compound & space group & system & experimental value & method & remark & result \\
\hline
Mg-Ag-Sn compound MgAgSn & F$\bar{4}$3m, cubic & on the lattice of MgCuSn & - & TPSS & - & density of states within about 0.2 eV of the Fermi level 0.314 states/eV per atom; mean Fermi velocity 10.95 10⁵ m/s \\
fcc lead & - & - & shear modulus 5.59 GPa (cast), Young's modulus 16 GPa (fcc, 298 K), C11 48.5 GPa (single crystal), C12 42.31 GPa (fcc, single crystal, 296 K), C44 14.98 GPa (fcc, single crystal, 296 K), Poisson's ratio 0.425 & PET-OMAD-S (machine-learned potential) & - & shear modulus (Hill average) 8.08 GPa; Young's modulus (Hill average) 22.66 GPa; elastic constant C11 44.45 GPa; elastic constant C12 36.13 GPa; elastic constant C44 12.57 GPa; Poisson's ratio (Hill average) 0.403 \\
rock salt titanium nitride & Fm$\bar{3}$m, cubic & -3.6% uniaxial strain along [110] & - & DFT-PBEsol & - & lowest optical phonon at the zone centre (negative if imaginary) 520.0 cm⁻¹; electron-phonon coupling constant λ 0.650; electrons' mean free path at 300 K 4.677 nm \\
L12 AuCu$_{3}$ & Pm$\bar{3}$m, cubic & - & - & LAK & - & density of states within about 0.4 eV of the Fermi level 0.260 states/eV per atom \\
LaZn & Pm-3m & - & band gap 0 eV (B2, a metal, no gap) & DFT-PBE & - & calculated band gap 0.00 eV \\
rock-salt NbC & Fm-3m & +1% biaxial strain in the (001) plane & - & DFT (r2SCAN) & - & resistivity times mean free path, ρλ (in the basal plane) 7.226 10⁻¹⁶ Ω m²; resistivity times mean free path, ρλ (along c) 7.241 10⁻¹⁶ Ω m²; energy relative to the unstrained cell 5.157 meV/atom; mean in-plane stress, positive in tension 7.174 GPa \\
α-ThSi2-type lanthanum disilicide & - & on the lattice of SrSi2 & - & DFT-PBEsol & without LO-TO splitting & top optical phonon 405 cm⁻¹ \\
rutile tin dioxide & P4$_{2}$/mnm, tetragonal & -2% biaxial strain in the (001) plane & unstrained SnO2 (rutile, P42/mnm): highest zone-centre phonon 782 cm⁻¹ (single crystal, B2g, Raman active) & rigid-ion Morse (force field) & without LO-TO splitting & top optical phonon 905 cm⁻¹ \\
beta-sodium azide & - & +3% uniaxial strain along [0001] & - & mBJ & - & mean electron mass 2.04 electron masses \\
fluorite-type strontium fluoride & - & at 3 GPa & - & GW (G0W0@PBE) & - & calculated band gap 10.41 eV \\
anatase titanium dioxide & - & +3% biaxial strain in the (110) plane & - & DFT-PBEsol & - & strain normal to the (110) plane -3.265 % \\
Ta-W compound TaW$_{3}$ & Pm$\bar{3}$m, cubic & - & - & MACE-MPA-0 (machine-learned potential) & - & volume 17.3 Å³ per atom \\
barium oxide & Fm$\bar{3}$m, cubic & on the lattice of SrO & unstrained BaO (phase not stated): electron mass 0.86 m_e (500 to 700 K, polaron, Hall mobility) & GLLB-SC & - & mean electron mass 0.47 electron masses \\
6H-SiC & P63mc & - & bulk modulus 216.5 GPa (6H, ultrasonic) & PET-OMAD-S (machine-learned potential) & - & bulk modulus 213 GPa \\
body-centered cubic tantalum & - & - & bulk modulus 196 GPa (bcc, single crystal, 300 K, adiabatic) & DFT-PBE & - & bulk modulus 197 GPa \\
Ge1 Si2 Sn1 & Fmm2, orthorhombic & -0.5% uniaxial strain along [010] & - & DFT-PBEsol & - & volume 25.2 Å³ per atom \\
AlBNP & R3m & - & - & HSE06@PBE & - & calculated band gap 1.54 eV \\
NiAs-type SnCu & P6$_{3}$/mmc, hexagonal & -2% uniaxial strain along [0001] & - & DFT-PBEsol & - & resistivity times mean free path, ρλ (in the basal plane) 8.405 10⁻¹⁶ Ω m²; resistivity times mean free path, ρλ (along c) 9.847 10⁻¹⁶ Ω m²; energy relative to the unstrained cell 3.401 meV/atom; uniaxial stress, positive in tension -2.958 GPa \\
C1 Hf1 N2 Zr2 & I4/mmm, tetragonal & - & - & DFT-PBEsol & - & energy of formation -1.69 eV per atom \\
B2 PdCu & Pm-3m & +2.4% biaxial strain in the (001) plane & - & MEAM (force field) & - & lowest optical phonon at the zone centre (negative if imaginary) 162.2 cm⁻¹ \\
Nb-W compound Nb$_{3}$W & Fm$\bar{3}$m, cubic & - & - & DFT-PBEsol & doubtful & energy of mixing from Nb and W in the Im-3m structure -31.91 meV/atom \\
α-gallium & - & at 20 GPa & - & MACE-MPA-0 (machine-learned potential) & doubtful: it relaxed to a cell whose proportions differ from the given one's by over 8% & lowest optical phonon at the zone centre (negative if imaginary) 91.53 cm⁻¹ \\
fluorite-type LuH2 & Fm-3m & at 4 GPa & LuH2 (cubic fluorite, Fm-3m) at ambient pressure: resistivity 9.3 μΩ cm (295 K, four-probe resistivity) & DFT-PBEsol & - & resistivity at 300 K 11.0 μΩ cm \\
B1 C1 Li1 Ni1 & P4/nmm, tetragonal & - & - & DFT (LDA) & - & volume 10.4 Å³ per atom \\
Ti-Cu-Ag compound Ti$_{2}$CuAg & P4/mmm, tetragonal & - & - & PET-OMAD-S (machine-learned potential) & - & elastic constant C44 70.13 GPa; Poisson's ratio (Hill average) 0.364; longitudinal speed of sound in a polycrystal 4.771 km/s; transverse speed of sound in a polycrystal 2.206 km/s; elastic Debye temperature 300.4 K \\
Ta$_{3}$NbRu$_{4}$Sb$_{4}$ (tantalum niobium ruthenium antimonide) & P$\bar{4}$3m, cubic & - & - & PET-OMAD-S (machine-learned potential) & - & shear modulus (Hill average) 59.12 GPa; Young's modulus (Hill average) 160.3 GPa; highest zone-centre vibration of the computed cell 234.1 cm⁻¹; energy of mixing from TaRuSb and NbRuSb in the F-43m structure -1.244 meV/atom; Poisson's ratio (Hill average) 0.355; longitudinal speed of sound in a polycrystal 4.886 km/s \\
In-Au-Pd-Sn compound InAuPdSn & P3m1, trigonal & - & - & DFT-PBEsol & - & bulk modulus 106 GPa \\
YAg & R-3m & - & YAg (B2 (CsCl type), Pm-3m): band gap 0 eV (a metal, no gap) & DFT-PBEsol & - & calculated band gap 0.00 eV \\
RuZr3N4 & I4/mmm & - & - & DFT-PBEsol & - & lowest optical phonon at the zone centre (negative if imaginary) -120.8 cm⁻¹ \\
rock-salt SrSe & Fm-3m & +2.25% shear strain between [001] and [110] & unstrained SrSe (NaCl type, Fm-3m): smallest direct gap 4.47 eV (single crystal, 2 K, direct gap at X point) & GW (G0W0@PBEsol) & - & calculated smallest direct gap 4.008 eV \\
C1 N1 Na1 O1 & R3m, rhombohedral & at 5 GPa & - & HSE06@PBE & - & calculated band gap 6.11 eV \\
hexagonal diamond tin & - & - & Sn (I41/amd): volume 27.06 Å³/atom (298 K, diffraction) & GFN1-xTB (tight binding) & - & volume 34.5 Å³ per atom \\